Computed values

Task: estimate the r2SCAN result for an In4NiMg(021) slab (Cmcm) (NSP calculation).
Answer: work function 3.87 eV

Q: What does HSE06 give for Ti5La4Si4O22 (C2/m)?
A: The calculated band gap is 0.60 eV.

Q: What does LDA give for ScPd6Si4 (P-6m2)?
A: The shear modulus is 59 GPa and the Young's modulus is 162 GPa.

Q: What does r2SCAN give for a Ca3As2(01-12) slab (R-3c)?
A: The ionization energy is 4.08 eV.

Q: What does r2SCAN+rVV10 give for 4H-ZnS?
A: The energy of formation is -0.97 eV/atom.
As measured, ZnS (phase not stated) has a formation enthalpy of -201.7 kJ/mol (298 K).

Q: What does HSEsol give for Ag2CaTe2 (P-3m1)?
A: The volume is 26.6 Å³/atom.

Task: estimate the r2SCAN+rVV10 result for NiZr3O (Cmcm).
Answer: calculated band gap 0.00 eV

Task: estimate the r2SCAN+U result for Pt3CoO6 (Cmmm).
Answer: density 11.00 g/cm³ and energy above competing phases -35 meV/atom

Task: estimate the r2SCAN result for Tm2C2Te (C2/c) (remark: 4f moments left out).
Answer: net moment 0.00 μB/atom

Q: What does r2SCAN+U give for CrScTeO6 (P-31c)?
A: The bulk modulus is 179 GPa.

Q: What does r2SCAN+rVV10 give for KSbTeO6 (P-6c2)?
A: The density is 4.57 g/cm³ and the cohesive energy is 4.13 eV/atom.

Q: What does DD-RSH-CAM with spin-orbit coupling give for TiPb3O5 (P2_1)?
A: The calculated band gap is 4.01 eV.

Task: estimate the r2SCAN result for an Ag7La8LiO16(-121) slab (P-1).
Answer: surface energy 0.57 J/m2

Task: estimate the r2SCAN+rVV10 result for η2-AlCu.
Answer: shear modulus 81 GPa and Young's modulus 200 GPa
In the lab, it shows a Young's modulus of 155 GPa.

Task: estimate the the study of a defect in HSE06 (with r2SCAN's lattice and size correction) result for a substitutional Cu impurity at the Si site (Cu_Si) in moganite (SiO2) (C2/c).
Answer: defect's donor level by HSE06, below the conduction-band bottom 7.32 eV, defect's acceptor level by HSE06, above the valence-band top 2.01 eV and defect's deepest level by HSE06, from the nearer band edge 3.47 eV

Task: estimate the HSE06 result for KLuO2 (R-3m).
Answer: calculated least direct gap 5.45 eV